Simulation summary

GGA-PBEsol gives CLu2 in No. 164 a formation enthalpy of -0.34 eV/atom. HSE06 hybrid DFT predicts that NbO10Ta3 in No. 8 (biaxially strained by +1.6% in the (001) plane, cell otherwise fixed) has a calculated minimum direct band gap of 3.218 eV, a strain energy of 12.65 meV per atom and a mean in-plane stress σ∥ (positive = tensile) of 9.293 GPa. GW (G₀W₀@PBE) predicts that MgCd2Zn3S6 in P3m1 (-1% biaxial strain in the (11-20) plane) has a calculated minimum direct band gap of 2.508 eV. rigid-ion Morse (force field) gives BaSnO3 in Pm-3m (at 12 GPa) an atomic volume of 13.1 A^3/atom. As measured, BaSnO3 (Pm-3m) at ambient pressure has a volume of 13.87 Å³/atom (diffraction). DFT-LDA predicts that AlCo5 in No. 189 (ε_biax = +1% in the (0001) plane) has a density of states N(E) averaged over approximately EF ± 0.2 eV of 1.279 states/eV per atom, a spin polarisation near the Fermi level of -59.01 %, a maximum local spin moment of 1.343 μ_B, a strain energy of 2.756 meV per atom and a mean in-plane stress σ∥ (positive = tensile) of 4.656 GPa. r2SCAN meta-GGA predicts that Ba2CuPt3Sn4 in No. 115 (at 0.5 GPa) has an atomic volume of 24.0 A^3/atom. HSE06 hybrid DFT predicts that HfMgNi4 in No. 216 has a calculated energy band gap of 0.00 eV. r2SCAN meta-GGA predicts that CrPt5 in No. 6 (uniaxial strain ε = +2.4% along [010]) has a net magnetic moment μ of 0.00 Bohr magnetons per atom. PET-MAD-S 1.6 (machine-learned potential) gives Fr2H4Pt in No. 139 (remark: without LO-TO splitting) a highest optical phonon frequency at Γ of 2076 cm⁻¹. HSE06 hybrid DFT gives PtY2Zn in No. 123 (same cell size and shape as Y2NiZn) a compression modulus of 100 GPa. HSEsol gives Br2Cl2CrRb2 in No. 139 (ferromagnetic (110) sheets with alternating magnetization) a net magnetic moment μ of 0.00 Bohr magnetons per atom. r2SCAN meta-GGA gives Mo2Ru3W3 in No. 6 (at 20 GPa) an atomic volume of 14.3 A^3/atom. HISS predicts that hexagonal diamond Si in P63/mmc (+2.25% shear strain between [0001] and [1-100]) has a calculated energy band gap of 1.21 eV. In the lab, unstrained Si (4-layer polytype, P63/mmc) shows a band gap of 1.2 eV (optical transmission). GGA-PBEsol predicts that BaCa3O6Sr2 in No. 5 has a formation enthalpy of -2.69 eV/atom. r2SCAN meta-GGA predicts that Br5ClCs2Ti in No. 107 has a formation enthalpy of -1.93 eV/atom. PBEsol+D3 gives Cl2H5P in No. 44 a formation enthalpy of -0.50 eV/atom. WC predicts that YSiGe in P63/mmc (remark: doubtful) has a density of states N(E) averaged over approximately EF ± 0.2 eV of 0.501 states/eV per atom. SCAN+rVV10 predicts that Pb2SSe in No. 115 has an atomic volume of 37.1 A^3/atom. GGA-PBEsol gives sodium oxide in No. 136 a compression modulus of 41 GPa. Measurements on Na2O (Fm-3m) find a bulk modulus of 55.6 GPa (synchrotron powder X-ray diffraction in a diamond anvil cell). GGA-PBEsol gives Cu3NS4 in No. 121 a density of states N(E) averaged over approximately EF ± 0.2 eV of 0.331 states/eV per atom. PET-MAD-S 1.6 (machine-learned potential) predicts that AlCa2GaN2 in No. 51 has an atomic volume of 15.9 A^3/atom. GGA-PBEsol predicts that Pb4SSb2 in No. 139 has a density of states N(E) averaged over approximately EF ± 0.2 eV of 0.339 states/eV per atom. SG4 gives Ca2Au5Al2 in P4/mmm (-1% biaxial strain in the (100) plane) a strain energy of 1.367 meV per atom and a mean in-plane stress σ∥ (positive = tensile) of -1.270 GPa. OFR2 gives Cl4I2Rb2Sn in No. 139 a conduction-band effective mass of 0.38 m0. r2SCAN0 predicts that Pb2S3Sn2Te in No. 25 (uniaxial strain ε = -3.6% along [100]) (remark: doubtful) has a calculated energy band gap of 0.82 eV. r2SCAN meta-GGA gives RhCu4Ag4 in I4/mmm a formation enthalpy of 0.15 eV/atom. AM05 gives Sc5Rh4Cu in P4/mmm a density of states N(E) averaged over approximately EF ± 0.2 eV of 0.429 states/eV per atom. r2SCAN meta-GGA predicts that GaLaPtSi in No. 63 has a compression modulus of 109 GPa. SOGGA gives thortveitite-type magnesium pyroarsenate a median energy of optical excitations of 10.09 eV. rVV10 predicts that C48H20Cl4 in No. 2 has a cell length a of 3.946 Å, a lattice parameter b of 14.03 Å, a c-axis lattice parameter of 14.69 Å, a volumetric mass density of 1.653 g/cm³ and an average nearest-neighbor distance of 1.249 Å. Experiment gives C48H20Cl4 (P-1) a = 4.074, b = 14.151, c = 14.771 Å (single crystal, 200 K, single-crystal X-ray diffraction, on the paper's own axes). r2SCAN meta-GGA predicts that Hg2S6SeTeZn6 in No. 44 (ε_biax = -1.6% in the (001) plane) has an atomic volume of 22.3 A^3/atom. r2SCAN meta-GGA gives WC in P63/mmc an atomic volume of 10.5 A^3/atom. In experiments on WC (P-6m2), the volume is 10.38 Å³/atom (300 K, diffraction).